Simulation summary

When ZnSnAs2 (I-42d) is measured, the transverse speed of sound is 2.49 km/s and the Debye temperature is 271 K (chalcopyrite, calorimetric, 0 K value, low-temperature specific heat).
Task: estimate the r²SCAN+rVV10 result for chalcopyrite zinc tin arsenide in I-42d.
Answer: longitudinal wave velocity v_l 4.50 km s⁻¹, transverse sound velocity v_t 2.53 km s⁻¹ and T_D 284 K

In the lab, CuB2O4 (I-42d) shows a refractive index of 1.75 (at 589 nm) and a size of the birefringence of 0.0031 (at 800 nm, 293 K, static birefringence at the 1.55 eV probe energy).
Task: estimate the PBE+D3 result for tetragonal CuB2O4 (copper metaborate) in I-42d (remark: of the electrons alone, at long wavelengths).
Answer: refractive index n 2.22 and n_max − n_min 0.189

In the lab, CdSe (hexagonal, P63mc) shows a formation enthalpy of -136 kJ/mol.
Task: estimate the optB86b-vdW result for zinc-blende CdSe in F-43m.
Answer: E_f -0.56 eV per atom

Q: What does HSE06+D3 give for orthorhombic Mo2BC (molybdenum borocarbide) in Cmcm?
A: The lattice parameter a is 3.049 Å, the unit-cell parameter b is 17.148 Å and the unit-cell parameter c is 3.014 Å.

Q: What does PBE0 give for tetragonal NaAlGe in P4/nmm?
A: The T_D is 326 K.

In the lab, HgF2 (Fm-3m) shows a volume of 14.17 Å³/atom (diffraction).
Task: estimate the LDA result for fluorite-type mercuric fluoride.
Answer: V/N 13.5 Å3/atom

When Mg3Sb2 (P-3m1) is measured, the formation enthalpy is -71.74 kcal/mol (α, 298 K).
Task: estimate the r²SCANh result for Mg3Sb2 in P-3m1.
Answer: E_f -0.53 eV per atom

Q: What does vdW-DF-cx give for rock salt barium sulfide in Fm-3m?
A: The shear modulus of a randomly oriented polycrystal is 25.9 GPa, the orientation-averaged Young's modulus is 65.6 GPa, the Poisson's ratio of a randomly oriented polycrystal is 0.265, the second-order elastic constant C11 is 108 GPa, the second-order elastic constant C12 is 16.1 GPa and the second-order elastic constant C13 is 16.1 GPa.

In the lab, BaZnOS (Cmcm) shows a = 3.962, b = 12.854, c = 6.117 Å (240 K, diffraction, on the paper's own axes).
Task: estimate the PBE+D3 result for orthorhombic BaZnOS (barium zinc oxysulfide) in Cmcm.
Answer: lattice parameter a 3.931 Å, unit-cell parameter b 12.843 Å and unit-cell parameter c 6.088 Å

Experiment gives Hf2InC (P63/mmc) a = 3.31 Å (powder, X-ray diffraction).
Q: What does r²SCAN0 give for Hf2InC MAX phase in P63/mmc?
A: The lattice parameter a is 3.311 Å and the unit-cell parameter c is 14.754 Å.

In experiments on ZnF2 (P42/mnm), the bulk modulus is 105.2 GPa (adiabatic).
Q: What does r²SCAN+D4 give for rutile zinc fluoride in P4_2/mnm?
A: The bulk modulus is 119 GPa.

Task: estimate the RPBE result for BaZnF4 in Cmc21.
Answer: E_f -3.00 eV per atom

Measurements on GeTe (Fm-3m) find a = 6.01 Å (β, rock-salt, high-temperature phase, stable above 630-700 K).
Q: What does r²SCAN+D4 give for cubic germanium telluride?
A: The lattice parameter a is 5.949 Å.

As measured, CeSi (Pnma) has a saturation moment per atom of 0.875 μB (orthorhombic FeB-type, single crystal).
Task: estimate the r²SCAN+D4 result for orthorhombic CeSi (cerium monosilicide) in Pnma (remark: in its own antiferromagnetic order).
Answer: net spin moment 0.00 μ_B/atom

When ZrS3 (P21/m) is measured, the highest zone-centre phonon is 530 cm⁻¹ (ZrSe3 type, Ag mode, S-S pair stretch, Raman).
Q: What does GGA-PBEsol give for ZrS3 in P21/m (remark: without LO-TO splitting)?
A: The ω_max(Γ) is 514 1/cm.

Task: estimate the HSE06 with spin-orbit coupling result for BiCuOSe in P4/nmm (on the r2SCAN structure).
Answer: calculated min. direct gap 0.72 eV

In the lab, CuAlO2 (R-3m) shows an electronic permittivity of 3.6 (single crystal, along c, refractive index from interference fringes).
Q: What does B3LYP give for delafossite copper aluminum oxide in R-3m?
A: The electronic dielectric constant is 4.45.

Experimentally, Ca2MgSi2O7 (P-421m) has a volume of 12.81 Å³/atom (diffraction).
Q: What does optB88-vdW give for åkermanite (dicalcium magnesium disilicate)?
A: The V/N is 12.8 Å3/atom.

Task: estimate the revPBE+D3 result for orthorhombic YFeO3 in Pnma (remark: the highest polar mode's).
Answer: frequency of the q = 0 transverse optical mode 525 1/cm

Task: estimate the GGA-PBE result for tetragonal BaMn2P2 in I4/mmm (remark: in its own antiferromagnetic order).
Answer: net spin moment 0.00 μ_B/atom

As measured, Co2VGa (Fm-3m) has a volume of 12.08 Å³/atom (diffraction).
Task: estimate the PET-OMATPES (a learned potential that was trained on r²SCAN), at its own relaxed structure and not DFT's result for Co2VGa in Fm-3m.
Answer: V/N 11.7 Å3/atom

Task: estimate the vdW-DF2 result for A15 V3Ir.
Answer: E_f -0.47 eV per atom

When GeSe (Pnma) is measured, the band gap is 1.13 eV (single crystal, room-temperature absorption).
Task: estimate the HISS result for orthorhombic germanium selenide (geometry optimized at the r²SCAN+rVV10 level).
Answer: calculated E_gap 1.55 eV

When FeNi3 (Pm-3m) is measured, a = 3.54 Å (L1_2).
Q: What does HSE give for L12 FeNi3?
A: The lattice parameter a is 3.557 Å.